DFT results

cubic GeTe, at 4 GPa by DFT-r2SCAN -> volume 25.0 Å³/atom [experiment: GeTe (Fm-3m) at ambient pressure: volume = 27.27 Å³/atom (diffraction)]
In2Al2NAs3 in P3m1 by DFT-PBEsol -> volume 22.1 Å³/atom
GaNF in C2/m by TASK -> electron effective mass 1.62 m_e
AlCuPt<sub>2</sub> in P2/m, No. 10, [001] axis strained uniaxially by +1% by DFT-r2SCAN -> volume 14.2 Å³/atom
S<sub>2</sub>SeTeTi<sub>2</sub> in Pmc2<sub>1</sub>, No. 26 by vdW-DF-C09 -> density of states within about 0.4 eV of the Fermi level 0.388 states/eV per atom
Br<sub>2</sub>H<sub>4</sub>Pb<sub>3</sub> in P-3m1, No. 164 by DFT-HSE06 -> density 6.385 g/cm³, mean distance to the nearest neighbour 2.588 Å, lattice constant a 4.137 Å, lattice constant c 13.78 Å, mean distance from the H site to its 4 nearest neighbours 2.498 Å
L12 Fe3Ga in Pm-3m by LDA (VWN) -> magnetic moment 1.68 μB/atom
C<sub>7</sub>Si<sub>6</sub>Sn in Imm2, No. 44 by evGW0@r2SCAN -> computed band gap 1.59 eV
Ti6MoAl5 in Cmmm by DFT-PBEsol -> lowest optical phonon at the zone centre (negative if imaginary) -31.62 cm⁻¹
AgAlTe2 in I-42d, at 1.5 GPa by DFT-PBEsol -> computed band gap 1.20 eV [experiment: AgAlTe2 (I-42d) at ambient pressure: band gap = 2.27 eV (300 K, room-temperature measurement quoted from Tell et al.)]
CdSe in P63/mmc, started as NiAs type by rev-vdW-DF2 -> density of states within about 0.2 eV of the Fermi level 0.068 states/eV per atom, shear modulus (Hill average) 12.06 GPa, Young's modulus (Hill average) 34.07 GPa, elastic constant C11 85.10 GPa, elastic constant C12 55.76 GPa, elastic constant C13 48.25 GPa [experiment: CdSe (P63mc): shear modulus = 15.3 GPa, Young's modulus = 50 GPa]
Ba<sub>2</sub>OS in Pnnm, No. 58 by DFT-HSE06 -> volume 27.2 Å³/atom
CoCu<sub>3</sub> in P4/nmm, No. 129 by DFT-HSE06 -> density of states within about 0.2 eV of the Fermi level 0.318 states/eV per atom, spin polarisation near the Fermi level -25.98 %
CrNi<sub>2</sub>Rh in P4/mmm, No. 123 by PET-OMat-S (machine-learned potential) -> shear modulus (Hill average) 105.9 GPa, Young's modulus (Hill average) 268.6 GPa, elastic constant C11 281.7 GPa, elastic constant C12 142.2 GPa, elastic constant C13 149.1 GPa, elastic constant C33 291.4 GPa
Ag<sub>2</sub>GeSSe<sub>2</sub> in Cmc2<sub>1</sub>, No. 36 by DFT-HSE06 -> computed band gap 1.09 eV
Al<sub>2</sub>Hf<sub>2</sub>Ni<sub>3</sub>Pd in P3m1, No. 156 by DFT-PBEsol -> formation energy -0.70 eV/atom
Ba<sub>6</sub>IrO in P-31m, No. 162 by DFT-r2SCAN -> formation energy -0.74 eV/atom
C4H21NO6 in P21/m by rVV10 (remark: doubtful: the cell isn't fully relaxed) -> volume 7.8 Å³/atom [experiment: volume = 8.27 Å³/atom (100 K, diffraction)]
AlGa<sub>3</sub>O<sub>8</sub>Zn<sub>2</sub> in R-3m, No. 166 by DFT (LDA) -> hole mass (harmonic mean over directions) 2.021 m_e
Cu2MnGeSe4 in I-42m by DFT-r2SCAN -> bulk modulus 65 GPa
orthorhombic Ba<sub>2</sub>In<sub>2</sub>O<sub>5</sub> by mTASK -> computed smallest direct gap 2.316 eV [experiment: optical gap = 2.94 eV (at an unstated temperature, by diffuse reflectance spectroscopy, on a polycrystal)]
CoTi in Pm-3m, No. 221 by DFT-PBEsol -> volume 12.7 Å³/atom
GeMn<sub>3</sub> in P6<sub>3</sub>/mmc, No. 194 by DFT-PBEsol -> lattice constant a 5.086 Å, lattice constant c 4.106 Å, density 8.574 g/cm³, mean distance to the nearest neighbour 2.477 Å [experiment: a = 5.347 Å (D0_19, composition Mn3.4Ge)]
Mg2Sc3GaO8 in R-3m by SevenNet-0 (machine-learned potential) -> formation energy -3.01 eV/atom
AlF<sub>10</sub>GaNa<sub>4</sub> in C2/m, No. 12, [100]–[010] shear strain: +1.8% by DFT-PBEsol -> computed band gap 5.55 eV
IrPt<sub>2</sub>Si<sub>3</sub>Ti<sub>3</sub> in P3m1, No. 156 by DFT (LDA) -> computed band gap 0.00 eV
Al<sub>3</sub>Ir<sub>3</sub>NbTa<sub>2</sub> in Amm2, No. 38 by DFT-r2SCAN -> formation energy -0.74 eV/atom
AlGaN<sub>2</sub>Sn<sub>6</sub> in Amm2, No. 38 by DFT (LDA) (remark: doubtful) -> density of states within about 0.2 eV of the Fermi level 0.383 states/eV per atom
Cs<sub>2</sub>O<sub>4</sub>U in Cmmm, No. 65, [100] axis strained uniaxially by +3% by DFT-HSE06 -> computed band gap 3.91 eV
MoNb<sub>2</sub>Se<sub>4</sub>Te<sub>2</sub> in P3m1, No. 156 by rev-vdW-DF2 -> density of states within about 0.2 eV of the Fermi level 0.823 states/eV per atom
LaCoAs in I41md, on the lattice of LaPtAs by DFT-r2SCAN -> density of states within about 0.2 eV of the Fermi level 0.107 states/eV per atom, spin polarisation near the Fermi level 17.91 %, shear modulus (Hill average) 46.33 GPa, Young's modulus (Hill average) 112.4 GPa, elastic constant C11 125.8 GPa, elastic constant C12 33.67 GPa
In2AlSb3 in Cmcm by SevenNet-l3i5 (machine-learned potential) (remark: doubtful: it relaxed to a cell whose proportions differ from the given one's by over 8%) -> volume 27.2 Å³/atom